DFT results

crystal  symmetry  system  method  remark  result  experimental value
NbSi4C5  R3m  neutral C vacancy (site 4 of 5), 40-atom cell  GFN1-xTB (tight binding)  doubtful: the average over energy may be far from the value at the Fermi level itself, and can even change the other way  N(E) within ~0.4 eV of EF 0.407 states/eV per atom  -
SbTe  P-3m1  Pt atom occupying a Sb lattice site (site 3 of 3), 1 out of 18  PET-OMat-S+D3(BJ) (machine-learned potential)  -  substitutional energy -0.25 eV  -
RuCo2Cu (100) surface  I-4m2  thickness t = 7.0 Å  r²SCAN  -  average distance from each atom to its closest neighbor 2.514 Å; slab thickness d between the centres of the outermost atoms 5.482 Å; closest atom–atom distance 2.481 Å  -
MgScNi  P4/mmm  neutral Sc vacancy, supercell size: 24 atoms, reference: pure elements  DFT-LDA  doubtful: it includes the strain energy of another functional's geometry  defect formation enthalpy ΔHf 2.67 eV  -
Zr4InC2Se  P-6m2  neutral In-on-Se antisite defect, supercell of 32 atoms  r²SCAN  -  average outward displacement of the defect's nearest neighbors 0.101 Å; largest host-atom relaxation distance 0.110 Å  -
WRu3Al2 (101) surface  P4/mmm  thickness t = 11.4 Å  r2SCAN+SOC  -  vacuum work function 4.19 eV  -
Ag2CoSn3Se8  R-3m  -  PBEsol+DMFT  -  largest persistent d-electron local moment in the paramagnet 0.685 μB; largest instantaneous d-electron local moment 1.505 μB  -
Al5P4As  Cm  (010) surface, 5.8 Å film  TM  -  conduction band minimum below the vacuum level 5.11 eV  -
beta-cristobalite silica  I-42d  -  RS-DDH  -  calculated band gap 10.19 eV  SiO2 (amorphous, fused silica): band gap 8.9 eV
hafnium triselenide (HfSe3)  P21/m  -  HSE06+D3  -  lattice parameter a 5.367 Å; lattice parameter b 3.709 Å; c-axis lattice parameter 9.606 Å; calculated density 7.273 g/cm3; average distance from each atom to its closest neighbor 2.518 Å; average distance between Hf and its 8 nearest neighbours 2.746 Å  a = 5.379 Å (295 K, powder X-ray diffraction, on the paper's own axes)
Ti2SnPtS8  P3m1  -  HSE  -  calculated width of the largest electronic gap close to EF 0.895 eV; calculated E_LUMO − E_HOMO 0.895 eV  -
Au4GeBi2 (110) surface  P21/m  thickness t = 9.0 Å  HSE  -  N(E) within ~0.2 eV of EF 0.253 states/eV per atom  -
Cu3Au-type TiPt3  -  Ta atom occupying a Ti lattice site, 1 out of 8  MS-B86bl  doubtful: it includes the strain energy of another functional's geometry  substitutional energy 1.16 eV  -
SnGeSi  I-4m2  -  HSE  -  calculated width of the largest electronic gap close to EF 0.835 eV; calculated E_LUMO − E_HOMO 0.835 eV  -
Ta2Se  P4/nmm  Ge atom occupying a Ta lattice site (13-fold site), 1 out of 16  rVV10  -  N(E) within ~0.4 eV of EF 0.506 states/eV per atom  -
Ti5TaIn4 (101) surface  P4/mmm  thickness t = 11.7 Å  HSE  -  calculated band gap 0.00 eV  -
Hf2VC3  I4/mmm  (110) surface, 4.5 Å film  r²SCAN  -  vacuum work function 3.17 eV  -
MgZrPdZn  F-43m  (110) surface, 13.7 Å film  GGA-PBEsol  -  N(E) within ~0.2 eV of EF 0.595 states/eV per atom  -
ScZr4N5  -  (110) thin film, ~10 Å thick ({210} of the parent cubic lattice)  r²SCAN  -  N(E) within ~0.2 eV of EF 0.335 states/eV per atom  -
YHOSe (010) surface  P21/m  thickness t = 13.8 Å  r²SCAN  -  E_vac − E_VBM 5.05 eV  -
Hf3ZrTaS10  P3m1  neutral S vacancy (site 5 of 10), supercell of 45 atoms  GGA-PBEsol  -  N(E) within ~0.4 eV of EF 0.352 states/eV per atom  -
NbCoAl5  P4/mmm  neutral Nb vacancy, 28-atom cell, from the pure elements  r²SCAN  doubtful  defect formation enthalpy ΔHf 0.66 eV  -
ZnGa4Al5 (110) surface  P2/m  thickness t = 6.1 Å  DFT-LDA  doubtful  N(E) within ~0.2 eV of EF 0.402 states/eV per atom  -
strontium orthostannate (Sr2SnO4)  Cmce  -  optB88-vdW  -  calculated width of the largest electronic gap close to EF 3.102 eV; calculated E_LUMO − E_HOMO 3.102 eV  optical gap 4.6 eV (roughly, at an unstated temperature, by optical absorption)